Simulation summary

* zinc-blende ZnSe [F-43m], at 2 GPa: DFT (r2SCAN) static dielectric constant 9.1 [experiment: ZnSe (F-43m) at ambient pressure: static permittivity 8.8 (extrapolated to 0 K, capacitance)]
* CdCaBaAs$_{2}$ [Cmc2$_{1}$]: DFT (PBEsol) (remark: without LO-TO splitting) highest Γ-point phonon frequency 233 cm-1
* beta-SeO$_{2}$, biaxial ε$_{∥}$ = -1.6%, (001) plane: HSE06+D3(BJ) lowest optical-branch frequency at the BZ center (negative for an imaginary mode) 49.13 cm-1
* InAlAc$_{2}$Te$_{4}$ [Pm]: hybrid DFT (HSE06) calculated VBM–CBM gap 1.54 eV
* PbAlO$_{3}$ [P$\bar{3}$1m]: evGW0@r2SCAN calculated VBM–CBM gap 1.12 eV
* In$_{2}$AuAgZr$_{8}$ [C2/m], (001) biaxial strain, ε$_{∥}$ = +3%, ε$_{⊥}$ = 0: DFT (PBEsol) (remark: doubtful) total energy per atom referenced to zero strain 24.16 meV atom⁻¹
* half-Heusler NbRuSb [F-43m]: DFT (r2SCAN) cell length a 6.162 angstrom, mass density 8.965 g/cm³, mean nearest-neighbor separation 2.668 angstrom [experiment: a = 6.137 Å (experimental value quoted from Evers et al.)]
* Na₂AcBiSe₄ [No. 10]: DFT (r2SCAN) (remark: doubtful) electron effective mass m* 0.29 m0
* Mo$_{2}$BP [P6$_{3}$/mmc]: DFT (r2SCAN) mass density 7.551 g/cm³, mean nearest-neighbor separation 2.285 angstrom, cell length a 3.256 angstrom, c 11.20 angstrom, average of the 6 shortest interatomic distances from the Mo site 2.350 angstrom
* SnPb3Se2Te2 [Fmm2]: MACE-MPA-0 (machine-learned potential) (remark: without LO-TO splitting) highest Γ-point phonon frequency 116 cm-1
* ZrHfSe$_{2}$Te$_{2}$ [P$\bar{3}$m1], biaxial ε$_{∥}$ = +1%, (0001) plane: r2SCAN+rVV10 average DOS within approximately ±0.2 eV of the Fermi level 0.193 states/eV per atom
* Ni$_{3}$Sr$_{2}$ [P$\bar{3}$m1]: hybrid DFT (HSE06) volume 25.1 A^3/atom
* AlBN2 [P-4m2]: RS-DDH calculated VBM–CBM gap 4.81 eV
* Sn$_{3}$ScLu$_{2}$O$_{6}$ [C2/m]: hybrid DFT (HSE06) calculated VBM–CBM gap 0.00 eV
* Ba2Cu3Ag [Cm]: HSEsol calculated VBM–CBM gap 0.00 eV
* GeSi$_{3}$ [Pmma], +2% strain applied along the [100] axis: hybrid DFT (HSE06) calculated min. direct gap 0.918 eV
* ScInGe$_{2}$O$_{7}$ [C2]: SevenNet-l3i5 (machine-learned potential) enthalpy of formation -2.08 eV atom⁻¹
* Nb$_{3}$ZrO$_{6}$ [R$\bar{3}$]: MS1 hole conductivity effective mass (directional harmonic mean) 2.441 m0
* SnMoW$_{2}$C$_{4}$ [P3m1]: r2SCAN+rVV10 enthalpy of formation 0.50 eV atom⁻¹
* ZnMg$_{3}$SeTe$_{3}$ [Pm]: HSE03 volume 30.8 A^3/atom
* FeS [P4/nmm], -1% uniaxial strain along [100]: DFT-LDA volume 14.9 A^3/atom [experiment: unstrained FeS (P4/nmm): volume 16.98 Å³/atom (diffraction)]
* ZnRa$_{2}$F$_{6}$ [P$\bar{3}$m1]: mBEEF electron effective mass m* 0.43 m0
* RbMgAgTe2 [I-4m2]: DFT (PBEsol) static dielectric constant 11.5
* hexagonal GaP, pressure: 0.5 GPa: WC volume 20.4 A^3/atom [experiment: GaP (F-43m) at ambient pressure: volume 20.24 Å³/atom (diffraction)]